Computed values

Calculations on the (001) surface of Hf2Zn3 (space group Cmcm) (6.3 Å film) with DFT-PBEsol yield an E_vac − EF of 4.4 eV.
Calculations on YSc2WHf3N8 (space group No. 12) with DFT-PBEsol yield a heat of formation of -1.7 eV atom⁻¹.
Calculations on Al7PSb6 (space group No. 119) with hybrid DFT (HSE06) yield a calculated widest band gap in the vicinity of the Fermi level of 1.449 eV and a calculated occupied-unoccupied gap of 1.449 eV.
Calculations on a two-dimensional crystal of Pt3PdSe8 (space group No. 166) (2 layers) with rVV10 yield a cleaving energy of 0.5 J/m^2.
Calculations on a neutral Va_Ca center in CaMgRh2Ge2 (space group No. 12) (24-atom cell) with DFT (r2SCAN) yield a density of states within about 0.4 eV of the Fermi energy of 0.450 states/eV per atom.
Calculations on a neutral In_Al center (5-fold site) in Sc3InAl2N6 (space group No. 8) (36-atom cell) with hybrid DFT (HSE06) yield a calculated widest band gap in the vicinity of the Fermi level of 2.602 eV and a calculated occupied-unoccupied gap of 2.602 eV.
Calculations on the (100) surface of RbMgBi (space group No. 129) (7.4 Å film) with DFT (LDA) yield an electron affinity χ of 3.4 eV.
With DFT (r2SCAN), we obtain for an Ir_Co center (site 5 of 7) in Co7NiSiGe3 (space group No. 6) (1 in 14) a density of states within about 0.4 eV of the Fermi energy of 0.642 states/eV per atom, a spin polarization near EF of -36.35 %, a net magnetic moment of the simulation cell (spin only) of 11.38 μB and a highest spin magnetic moment among all atomic sites of 1.285 μB.
Calculations on a Sn_Ga center in ordered LaIn0.5Ga0.5 (space group No. 123) (1 in 8) with DFT (r2SCAN) yield a lattice constant a of 3.859 angstrom, a c-axis lattice parameter of 7.823 angstrom, an average nearest-neighbor distance at the 8-coordinate dopant site of 3.347 angstrom and a volume change per atom of 0.910 %.
Calculations on the (100) surface of Cu2Ge3O8 (space group C2/m) (9.6 Å film) with hybrid DFT (HSE06) (remark: not the ground state) yield an E_surf of 0.6 J/m^2.
With optB88-vdW, we obtain for an Au_Pd center in Ca2PtPdSn4 (space group No. 38) (1 in 4) a density of states within about 0.4 eV of the Fermi energy of 0.347 states/eV per atom.
Calculations on a sheet of RhTeBr (space group P21/m) (4 layers) with HSE12s yield an electron affinity χ of 5.3 eV.
Calculations on bcc W with BLYP yield a calculated energy band gap of 0.0 eV. When it is measured, the band gap is 0 eV (a metal, no gap).
With PET-OMat-S (machine-learned potential), we obtain for a neutral C interstitial in BaSr2Mg (space group C2/m) (32-atom cell, from the pure elements) a defect formation energy of 1.3 eV.
With rMS-RPBEl, we obtain for a Cl_O center (1-fold site) in ordered Ba0.5Sr0.5SO4 (space group No. 164) (1 in 24) (remark: doubtful: it includes the strain energy of another functional's geometry) a substitution energy E_sub of 2.8 eV.
Calculations on a Hf_Ti center (14-fold site) in ordered TiPtCuIn0.5Al0.5 (space group No. 115) (1 in 8) with DFT (r2SCAN) yield a substitution energy E_sub of -0.3 eV.